According to HSE06 hybrid DFT, cubic W3Pt (Pm-3n) (on the lattice of V3Pt) has a calculated band gap of 0.00 eV.

At the DFT (PBEsol) level, tetragonal NiIn4 (I4_1/a) shows a calculated band gap of 0.00 eV.

At the rev-vdW-DF2 level, rhombohedral Bi (R-3m) (+2% biaxial strain in the (10-10) plane, other dimensions held) shows a calculated band gap of 0.00 eV. Experiment gives unstrained Bi (R-3m) a smallest direct gap of 0.01 eV (semimetal, gap at L point, approximate).

According to DFT (PBEsol), tetragonal Sc2ZnSb4 (P-4m2) (-1.6% biaxial strain in the (001) plane) has a calculated band gap of 0.00 eV.

According to N12, monoclinic Sn3Pb3STe5 (Cm) (-0.8% biaxial strain in the (001) plane) has a calculated band gap of 0.35 eV.

At the HSE06 hybrid DFT level, tetragonal UAg2Si2 (P4/nmm) shows a calculated band gap of 0.00 eV.

At the HSEsol level, Ta2Nb3 (I4/mmm) (on the lattice of Ta2Mo3) shows a calculated band gap of 0.00 eV.

At the DFT (PBEsol) level, rhombohedral Zn2SnSiO6 (R3) (on the lattice of Zn2SnGeO6) shows a calculated band gap of 1.55 eV.

According to LAK, rhombohedral Lu4Sn3GeO14 (R-3m) has a calculated band gap of 3.89 eV.

According to AM05, monoclinic Ca2In3Cu2 (C2/m) has a calculated band gap of 0.00 eV.

At the LC-ωPBE level, tetragonal Sr3AsClBr2 (P4/mmm) (-0.5% biaxial strain in the (001) plane) shows a calculated band gap of 7.09 eV.

According to sX-LDA, tetragonal In2Cu2BiSb (P-4m2) (at 4 GPa) has a calculated band gap of 0.00 eV.

At the r2SCANh level, tetragonal MgC2 (P4_2/mnm) (+3% biaxial strain in the (100) plane) shows a calculated band gap of 3.85 eV.

At the DFT-LDA level, tetragonal NaF5 (I4_1/amd) shows a calculated band gap of 1.12 eV.

According to HSE06 hybrid DFT, In6N5As (P31m) (-2.4% uniaxial strain along [11-20], other dimensions held) has a calculated band gap of 0.36 eV.

According to PBE0, triclinic Hg2Zn3Se2STe2 (P1) (P1 order with 59% unlike pairs) has a calculated band gap of 1.56 eV.

According to HSE06 hybrid DFT, monoclinic NaBiS2 (Cm) has a calculated band gap of 1.77 eV. Experiment gives NaBiS2 (alloy, Fm-3m) a band gap of 1.4 eV (nanostructure, optical absorption).

At the LDA (VWN) level, trigonal CaMn2Sb2 (P-3m1) (+3% biaxial strain in the (0001) plane) (remark: not the ground state) shows a calculated band gap of 0.00 eV.

According to HSE12s, rhombohedral IrCu5 (R32) has a calculated band gap of 0.00 eV.

According to HSE06 hybrid DFT, tetragonal Ta5Mn4Ir (P4/mmm) (+2.4% uniaxial strain along [110], other dimensions held) has a calculated band gap of 0.00 eV.

At the HSE06 hybrid DFT level, rhombohedral CoSnBr6 (R-3) shows a calculated band gap of 1.98 eV.

At the N12 level, triclinic C16H8F6O6S2 (P-1) shows a calculated band gap of 2.00 eV.

According to r2SCAN meta-GGA, tetragonal Ni4Cu2InGa (I4/mmm) (on the lattice of Pt4Cu2InGa) has a calculated band gap of 0.00 eV.

According to GW (G0W0 from r2SCAN), monoclinic MgZnSSe (Pm) has a calculated band gap of 3.63 eV.

At the MS2 level, trigonal Ga5Al3Te3Se5 (P3m1) (+2.4% shear strain between [11-20] and [1-100]) shows a calculated band gap of 0.60 eV.

At the DD-r2SCANH level, trigonal LaYSiN2O2 (P3m1) (on the lattice of LaYCN2O2) shows a calculated band gap of 2.21 eV.

According to HSE06 hybrid DFT, orthorhombic Co5GaC2 (Immm) (+1% biaxial strain in the (001) plane, other dimensions held) has a calculated band gap of 0.00 eV.

According to HSE06 hybrid DFT, rhombohedral B7Bi3As2Sb2 (R3m) has a calculated band gap of 0.87 eV.

According to PBEsol+DMFT, cubic CrMn2Cu (Fm-3m) has a calculated band gap of 0.00 eV.

At the M11 level, trigonal HgZn5S5Se (P3m1) (-0.8% uniaxial strain along [0001]) shows a calculated band gap of 6.70 eV.

At the HSE06 hybrid DFT level, Y3GaO6 (Cmc21) shows a calculated band gap of 5.48 eV. In experiments on Y3GaO6 (Cmc21), the band gap is 5.49 eV (powder, UV-visible absorption).

According to WC, rhombohedral Hf4N3 (R-3m) (-3% biaxial strain in the (0001) plane) has a calculated band gap of 0.00 eV.